With vdW-DF3-opt2, we obtain for neutral V_Nb in GaNbZr (P4/nmm) (24-atom simulation cell, with respect to the elemental phases) (remark: doubtful: it includes the strain energy of another functional's geometry) a formation energy of 2.52 eV. Calculations on the (11-20) surface of Cs2K2CdP2 (R-3m) (8.6 Å film) with HSE06 yield an ionization potential of 2.89 eV. With r2SCAN+D3(BJ), we obtain for Na substituting for Pd (site 1 of 3) in vysotskite (PdS) (P42/m) (12.5% Na) (remark: doubtful: the moment doesn't fit the electron count, so bands are partly filled on this k-mesh) a net spin moment of the cell of 0.880 μB and a largest spin moment on one atom of 0.210 μB. With r2SCAN, we obtain for neutral V_N (site 2 of 2) in AuZr₄N₃ (P6₃/mmc) (calculated in a cell of 48 atoms) a mean outward shift of the defect site's first shell of neighbours of 0.073 Å and a largest shift of a host atom of 0.088 Å. Calculations on CuCd₂Mg (Fmmm) with r2SCAN yield a lattice constant a of 6.012 Å, a lattice constant b of 6.065 Å, a lattice constant c of 7.842 Å, a density of 7.263 g/cm³, a mean distance to the nearest neighbour of 2.899 Å and a mean distance from Cd to its 12 nearest neighbours of 2.939 Å. Calculations on a neutral Al-on-Ga antisite (site 4 of 4) in Ga2Al2N3As (Cm) (32-atom cell) with HSE06 yield a density of states within about 0.4 eV of the Fermi level of 0.031 states/eV per atom. Calculations on Lu substituting for Mg in ilmenite-type MgGeO3 (R-3) (1 in 8) with AM05 (remark: doubtful: it includes the strain energy of another functional's geometry) yield a substitution energy of 0.54 eV. Calculations on BaMgInGa3 (P3m1) with PBEsol yield a formation energy of -0.34 eV/atom. Calculations on a Cu₂AgAu(110) slab (Pmmm) (4.4 Å thick) with EAM (force field) yield a surface energy of 1.19 J/m2. With PBEsol, we obtain for Mn₄WTi₅ (P4/mmm) a lowest optical phonon at the zone centre (negative if imaginary) of 46.20 cm⁻¹. Calculations on the (110) surface of Pt2Ag3 (P42/m) (8.9 Å film) with HSE06 yield a calculated band gap of 0.00 eV. Calculations on Al_In (8-fold site) in In₃Ir (P4₂/mnm) (sublattice concentration 1/24) with HSE06 yield a density of states within about 0.4 eV of the Fermi level of 0.199 states/eV per atom. Calculations on neutral Pd_Bi (5-fold site) in Sr₂Pd₄GeBi₃ (P4̄m2) (calculated in a cell of 30 atoms) with HSE12 yield a density of states within about 0.4 eV of the Fermi level of 0.409 states/eV per atom. With rev-vdW-DF2, we obtain for a PdBaGeSi₂(100) slab (I4mm) (8.8 Å thick) a calculated band gap of 0.00 eV. With r2SCAN, we obtain for a Sn₄Pt₃(001) slab (C2/m) (5.4 Å thick) a mean distance to the nearest neighbour of 2.691 Å, a distance between the film's outermost nuclei of 3.361 Å and a shortest distance between two atoms of 2.650 Å. Calculations on neutral V_Se (4-fold site) in Sn₂Ge₅Se₃Te₄ (P1) (28-atom simulation cell, with respect to the elemental phases) with PET-OMAD-S (machine-learned potential) yield a formation energy of 1.66 eV. With r2SCAN+SOC, we obtain for CoAl6Ge2 (P31m) a density of states within about 0.4 eV of the Fermi level of 0.249 states/eV per atom. With PBEsol, we obtain for a Cu₄Au₅Ge(110) slab (P4/mmm) (8.8 Å thick) a surface energy of 1.11 J/m2. With PBEsol, we obtain for a neutral Cl interstitial in Fr2MoOCl5 (I4mm) (36-atom cell, from the pure elements) a formation energy of 0.90 eV. With PBEsol, we obtain for LiRb₂As (Cmcm) an electron effective mass of 0.15 m_e. Calculations on Al₂Fe₃Si₃ (P1̄) with HISS yield a calculated widest gap near the Fermi level of 1.195 eV and a calculated gap between filled and empty levels of 1.195 eV. Experiment gives it a band gap of 0.18 eV (polycrystal, Arrhenius plot of resistivity). With LDA, we obtain for an IrO₂(100) slab (P4₂/mnm) (6.7 Å thick) a density of states within about 0.2 eV of the Fermi level of 0.767 states/eV per atom. Calculations on a sheet of ordered Hf₀.₈Zr₀.₂Se₂ (C2/m) (2-layer slab) with r2SCAN+D3(BJ) yield a mean distance to the nearest neighbour of 2.665 Å, a height between the outermost atoms of 9.334 Å and a mean spacing of the layers of 6.213 Å. With r2SCAN, we obtain for a Sn₂Nb(100) slab (I4/mmm) (3.6 Å thick) a mean distance to the nearest neighbour of 2.929 Å, a distance between the film's outermost nuclei of 2.308 Å and a shortest distance between two atoms of 2.929 Å. With PET-OMAD-S (machine-learned potential), we obtain for neutral S_Ru in Cu₃RuS₄ (I4̄2m) (32-atom simulation cell, with respect to the elemental phases) (remark: doubtful: the cell isn't fully relaxed) a formation energy of 1.50 eV. With PBEsol, we obtain for an In₂Rh₃Mg(010) slab (Cmmm) (13.4 Å thick) a work function of 4.47 eV. Calculations on Zr8Zn4InGa3 (Immm) with MACE-MPA-0 (machine-learned potential) yield a bulk modulus of 97 GPa. Calculations on NbTaSr₂O₇ (Amm2) with PBEsol (remark: doubtful) yield a hole mass (harmonic mean over directions) of 2.091 m_e. Calculations on a Ni₂RhFe(100) slab (I4/mmm) (5.3 Å thick) with PBEsol yield a work function of 4.82 eV. With PBEsol, we obtain for the (110) surface of full-Heusler TiMn2Ge (Fm-3m) (8.2 Å film) (remark: doubtful) a mean distance to the nearest neighbour of 2.458 Å, a distance between the film's outermost nuclei of 6.412 Å and a shortest distance between two atoms of 2.440 Å. With PBEsol, we obtain for a neutral Si vacancy in SrNi3Si2 (P63/mmc) (36-atom cell) a density of states within about 0.4 eV of the Fermi level of 0.561 states/eV per atom. Calculations on Mn₂CdBr₆ (P3̄1m) with r2SCAN+rVV10 (remark: doubtful) yield an electron effective mass of 1.63 m_e.